Simulation summary

Q: What does r²SCAN+rVV10 give for C13H13N5O6 [#2]?
A: The volume per atom is 9 Å³ per atom.

Q: What does r²SCAN give for BaIrSi2 [#166]?
A: The volume per atom is 22 Å³ per atom.

Q: What does r²SCAN give for Sc2FeCu [#225]?
A: The volume per atom is 16 Å³ per atom.

Task: estimate the r²SCAN result for SrLaON [#160].
Answer: volume per atom 18 Å³ per atom

Task: estimate the r²SCAN result for RbK3(SO4)2 [P-3m1].
Answer: volume per atom 17 Å³ per atom

Q: What does r²SCAN give for Ca4AuGe3 [#25]?
A: The volume per atom is 25 Å³ per atom.

Q: What does r²SCAN give for LaInGe [#156]?
A: The volume per atom is 27 Å³ per atom.

Q: What does r²SCAN give for CaLaPd2P2 [#164]?
A: The volume per atom is 20 Å³ per atom.

Task: estimate the r²SCAN result for hexagonal Laves phase NbFe2.
Answer: volume per atom 14 Å³ per atom

Q: What does r²SCAN give for Zr4AuC2P [P-6m2]?
A: The volume per atom is 16 Å³ per atom.

Task: estimate the r²SCAN result for MgRuRhSi [#216].
Answer: volume per atom 13 Å³ per atom

Task: estimate the r²SCAN result for ZrTaCo4 [#216].
Answer: volume per atom 13 Å³ per atom

Q: What does r²SCAN give for Pt3Si [#140]?
A: The volume per atom is 15 Å³ per atom.

Q: What does r²SCAN give for Ba2Fe4CP3 [Amm2]?
A: The volume per atom is 18 Å³ per atom.

Q: What does r²SCAN+rVV10 give for Li4Pm3TmTe8 [#166]?
A: The volume per atom is 29 Å³ per atom.

Q: What does r²SCAN give for Cs6Bi4O9 [#2]?
A: The volume per atom is 26 Å³ per atom.
When it is measured, the volume is 24.97 Å³/atom (diffraction).

Q: What does r²SCAN give for Sr2MgRh3As4 [P-4m2]?
A: The volume per atom is 20 Å³ per atom.

Task: estimate the r²SCAN result for Ra3HgTa2O9 [#164].
Answer: volume per atom 15 Å³ per atom

Q: What does r²SCAN give for SrGaPuO5 [#15]?
A: The volume per atom is 15 Å³ per atom.

Task: estimate the r²SCAN+rVV10 result for Zn2AuTe3 [Cc].
Answer: volume per atom 28 Å³ per atom

Task: estimate the r²SCAN+rVV10 result for CaI2·2H2O [#12].
Answer: volume per atom 20 Å³ per atom

Q: What does r²SCAN+U give for Al2CrF9 [#164]?
A: The volume per atom is 12 Å³ per atom.

Task: estimate the r²SCAN result for La2MnZnC [#123].
Answer: volume per atom 22 Å³ per atom

Task: estimate the r²SCAN result for Sc2HfCo3 [P4/mmm].
Answer: volume per atom 16 Å³ per atom

Task: estimate the r²SCAN result for SrMgZn2In2 [#164].
Answer: volume per atom 24 Å³ per atom

Q: What does r²SCAN give for HoHO [#216]?
A: The volume per atom is 12 Å³ per atom.

Q: What does r²SCAN give for C15 UMn2?
A: The volume per atom is 16 Å³ per atom.
Experiment gives UMn2 (Fd-3m) a volume of 15.28 Å³/atom (diffraction).

Task: estimate the r²SCAN result for Sr2Pt7ZnP3 [#119].
Answer: volume per atom 17 Å³ per atom

Task: estimate the r²SCAN+rVV10 result for ordered Cs1.5Rb0.5TlH3 [#164].
Answer: volume per atom 25 Å³ per atom

Q: What does r²SCAN give for Ag15InAl4 [P4/mmm]?
A: The volume per atom is 17 Å³ per atom.

Task: estimate the r²SCAN+rVV10 result for La3MnS6 [#36].
Answer: volume per atom 26 Å³ per atom

Task: estimate the r²SCAN+rVV10 result for Cs3Sc2NpSe6 [C2/m].
Answer: volume per atom 30 Å³ per atom